Calculated properties

According to GGA-PBEsol, Ni3Pd6Sn2Bi (space group P3m1) has an electronic density of states near the Fermi level (within about 0.4 eV) of 0.688 states/eV per atom. At the r2SCAN+D3(BJ)-ATM level, C10H6Te2 (space group P-1) shows an E_form of 0.13 eV atom⁻¹. At the HSE level, Hg3Zn3SSe5 (space group P3m1) shows an average volume per atom of 25.7 Å^3/atom. At the MS0 level, orthorhombic In3B2As5 (space group Imm2, #44) shows an average volume per atom of 21.6 Å^3/atom. At the GGA-PBEsol level, tetragonal CuAl2PSe2 (space group I-4m2, #119) shows a harmonic average of the effective mass of holes over crystal directions of 0.411 m_e. At the PBEsol+DMFT level, tetragonal Hf4FeGa (space group P4/mcc, #124) shows a calculated VBM–CBM gap of 0.00 eV. According to GGA-PBEsol, tetragonal Pb4Zr3TiO12 (space group P4/mmm, #123) (external pressure of 2 GPa) has a calculated minimum direct band gap of 1.700 eV. According to GGA-PBEsol, orthorhombic Pb2Zn3SeTe4 (space group Immm, #71) (in the Pb2Cd3SeTe4 lattice) has a calculated VBM–CBM gap of 0.00 eV. According to GGA-PBEsol, IrCo6Ni5 (space group Cmmm) (+1.5% uniaxial strain along [001]) has an electronic density of states near the Fermi level (within about 0.4 eV) of 1.215 states/eV per atom, a spin polarization ratio near the Fermi energy of -49.43 %, a maximum site-projected spin moment of 1.713 μB, a strain-induced change in total energy of 1.551 meV atom⁻¹ and a uniaxial stress σ (positive in tension) of 3.289 GPa. At the GGA-PBEsol level, MgLi2SiS2Se2 (space group P1) shows an average volume per atom of 21.5 Å^3/atom. Experimentally, FePO4 (P3121) at ambient pressure has a volume of 13.73 Å³/atom (diffraction). According to GGA-PBEsol, tetragonal FePO4 (space group I41/a, #88) (external pressure of 6 GPa) has an average volume per atom of 8.9 Å^3/atom. According to HSE06@PBE, cubic HfOS (space group P213, #198) has a calculated minimum direct band gap of 4.864 eV. According to r²SCAN, tetragonal IrPtNi2Al4 (space group I4mm, #107) has an electronic density of states near the Fermi level (within about 0.2 eV) of 0.435 states/eV per atom. According to GGA-PBEsol, orthorhombic Zr4Ti2BSb2 (space group Amm2, #38) ((100) in-plane biaxial strain of +2%) has a calculated VBM–CBM gap of 0.00 eV. According to SevenNet-0 (machine-learned potential), RbUF6 (space group R-3) has a B0 of 12 GPa. At the AM05 level, tetragonal Sc2Ru4GaIn (space group P4/mmm, #123) shows an electronic density of states near the Fermi level (within about 0.2 eV) of 1.186 states/eV per atom. According to r²SCAN, tetragonal Ni2SSe (space group P-4m2, #115) has a lattice parameter a of 3.385 angstrom, a c-axis length of 5.933 angstrom, a theoretical density of 5.580 g/cm3 and an average nearest-neighbour interatomic distance of 2.226 angstrom. According to PET-OMat-S (machine-learned potential), TaPd2Ni (space group I4/mmm) has an E_form of -0.41 eV atom⁻¹. At the vdW-DF level, monoclinic CuP2CrSe6 (space group C2, #5) shows a magnetization M of 0.30 Bohr magnetons per atom. According to OFR2, rhombohedral LaZrC2 (space group R-3m, #166) (in the LaZrN2 lattice) has a calculated VBM–CBM gap of 0.00 eV. At the r²SCAN level, monoclinic CsVAs2Se7 (space group C2, #5) shows a calculated minimum direct band gap of 0.342 eV. According to GGA-PBEsol, tetragonal Fe3Rh5 (space group P4/mmm, #123) has an average volume per atom of 12.6 Å^3/atom. According to HSE, Lu5Se4P (space group I4/mmm) has an E_form of -1.78 eV atom⁻¹. When LiTaO3 (R3c) is measured, the smallest direct gap is 4.9 eV (298 K). At the evGW@r2SCAN level, ferroelectric LiTaO3 (space group R3c, #161) shows a calculated minimum direct band gap of 6.161 eV. At the r²SCAN level, baddeleyite-type TiO2 (space group P21/c, #14) shows an average nearest-neighbor distance at the 7-coordinate Ti site of 2.027 angstrom. At the SevenNet-l3i5 (machine-learned potential) level, tetragonal TaNbNi (space group P4/nmm, #129) shows an average volume per atom of 15.9 Å^3/atom. Measurements on FeS (P-62c) at ambient pressure find an ordered moment of 3.21 μB (for Fe). According to r²SCAN, hexagonal FeS (space group P-6m2, #187) (external pressure of 12 GPa) (remark: not the ground state) has an electronic density of states near the Fermi level (within about 0.2 eV) of 0.854 states/eV per atom, an average Fermi velocity of 2.962 10⁵ m/s, a spin polarization ratio near the Fermi energy of -24.11 % and a maximum site-projected spin moment of 3.144 μB. According to HSE, Pb3HfMn2O9 (space group P-3m1) has a theoretical density of 9.691 g/cm3, an average nearest-neighbour interatomic distance of 2.048 angstrom, a lattice parameter a of 5.524 angstrom, a c-axis length of 6.835 angstrom and an average nearest-neighbor distance at the 12-coordinate Pb site of 2.775 angstrom. According to GGA-PBEsol, trigonal Zr3Pt2NiGe3 (space group P3m1, #156) has an E_form of -0.95 eV atom⁻¹. According to DFT-LDA, cotunnite (PbCl2) has a conduction-band effective mass of 0.93 m_e. According to HSE, ZrTa3Si2C6 (space group P3m1) has a calculated VBM–CBM gap of 0.00 eV. According to GGA-PBEsol, trigonal Mg3Cd3Se2Te4 (space group P3m1, #156) has an E_form of -0.70 eV atom⁻¹.